| Crystal | Space group | System | Method | Remark | Result | lab value |
|---|---|---|---|---|---|---|
| Li2BiSbS4 | Pmma, No. 51 | at a pressure of 1.5 GPa | DFT (r2SCAN) | doubtful | minimum first-shell distance around S 2.661 Å; first-shell S bond distance (max.) 2.853 Å | - |
| RuCo | P3m1, No. 156 | -2% biaxial strain parallel to (0001) | revPBE | - | density of states within about 0.2 eV of the Fermi energy 1.068 states/eV per atom; spin polarization near the Fermi level -0.78 %; largest atomic spin magnetic moment 1.408 μ_B | - |
| Zr10Al3Sn3 | P-62m | - | DFT-PBE | - | calculated density 6.371 g/cm3; average nearest-neighbour interatomic distance 2.861 Å; lattice parameter a 8.405 Å; cell length c 5.749 Å; average of the 11 shortest interatomic distances from the Sn site 3.077 Å | - |
| YLuTa2O8 | P2, No. 3 | - | MACE-MPA-0+D3(BJ) (machine-learned potential) | - | heat of formation -3.50 eV per atom | - |
| CuPS2 | Pnma | - | PBE+D3(BJ) | doubtful: the gap is so narrow that the bands may be inverted | electron effective mass m* 0.38 m0 | - |
| AgInBi2 | C2/m, No. 12 | fixed AgInSn2 cell | DFT-PBE | - | density of states within about 0.2 eV of the Fermi energy 0.468 states/eV per atom; avg. Fermi velocity vF 9.520 10⁵ m/s | - |
| Fe3Co10Pt | P3m1, No. 156 | -1% biaxial strain parallel to (0001) | DFT-PBEsol | - | lattice parameter a 2.484 Å; cell length c 28.50 Å; calculated density 10.38 g/cm3; average nearest-neighbour interatomic distance 2.444 Å; minimum first-shell distance around Co 2.410 Å; first-shell Co bond distance (max.) 2.670 Å | - |
| LiBiO3 | R-3, No. 148 | - | DFT-PBEsol | - | bulk modulus K 66 GPa | - |
| Ru2Ni | P-3m1, No. 164 | - | WC | - | density of states within about 0.2 eV of the Fermi energy 1.425 states/eV per atom; avg. Fermi velocity vF 3.620 10⁵ m/s | - |
| HfNbB4 | P6/mmm, No. 191 | - | DFT-PBEsol | - | bulk modulus K 281 GPa | - |
| AuPd3Sn4 | C2/m, No. 12 | fixed AuCu3Sn4 cell | DFT-PBE | - | density of states within about 0.2 eV of the Fermi energy 0.395 states/eV per atom | - |
| Fe2PtNi | Cmmm | - | EAM (force field) | without LO-TO splitting | maximum zone-center phonon frequency (no LO-TO splitting) 270 1/cm | - |
| WMoGe2Si2 | Cm, No. 8 | -2% biaxial strain parallel to (010) | DFT-PBE | - | first-shell Mo bond distance (max.) 2.714 Å; out-of-plane strain normal to (010) 1.114 % | - |
| Ru8CuAl7 | I4/mmm, No. 139 | +1% biaxial strain parallel to (001) | DFT (r2SCAN) | - | density of states within about 0.4 eV of the Fermi energy 0.806 states/eV per atom; strain energy per atom 2.833 meV per atom; average in-plane stress (tensile positive) 3.360 GPa | - |
| Sc2InGaO6 | P-6m2 | - | DFT-PBEsol | - | single-crystal elastic constant C13 123.0 GPa; single-crystal elastic constant C33 243.6 GPa; single-crystal elastic constant C44 77.16 GPa; Poisson's ratio (Hill) 0.338; aggregate compressional wave velocity VP 7.160 km s⁻¹; polycrystalline shear wave velocity 3.545 km s⁻¹ | - |
| MnFe2Ni3P2 | C2 | - | DFT-PBE | - | heat of formation -0.40 eV per atom | - |
| MoCoSi4 | P4/mmm | - | DFT-PBE | - | volume 14.2 A^3/atom | - |
| PTaO4 | Cmmm, No. 65 | - | MACE-MPA-0+D3(BJ) (machine-learned potential) | - | volume 10.0 A^3/atom | - |
| Bi2FeAlO6 | R3, No. 146 | - | hybrid DFT (HSE06) | not the ground state | net spin moment 0.50 μB/atom | - |
| rutile HfO2 | P42/mnm, No. 136 | - | DFT (r2SCAN) | - | heat of formation -3.76 eV per atom | HfO2 (phase not stated): formation enthalpy = -266 kcal/mol (298 K) |
| trigonal Te | P3121 | +2% uniaxial strain along [1-100] | hybrid DFT (HSE06) | doubtful: the step to a band edge, which was taken from another method's bands, may not hold here | theoretical bandgap energy 0.47 eV | unstrained Te (P3121): band gap = 0.33 eV |
| WTaGeSi3 | P4mm, No. 99 | +2.25% shear deformation between [100] and [001] | DFT-PBEsol | - | average nearest-neighbour interatomic distance 2.632 Å; minimum first-shell distance around Ta 2.644 Å; first-shell Ta bond distance (max.) 2.733 Å | - |
| La2ScAlO6 | R-3, No. 148 | -2% biaxial strain parallel to (0001) | DFT-PBEsol | - | electron effective mass m* 1.21 m0 | - |
| ordered Mg0.75Zn0.25O | Pm-3m, No. 221 | - | PET-OMAD-S (machine-learned potential) | - | Hill-averaged shear modulus GH 113.5 GPa; VRH Young's modulus 279.3 GPa; single-crystal elastic constant C11 289.0 GPa; single-crystal elastic constant C12 114.6 GPa; single-crystal elastic constant C44 135.3 GPa | - |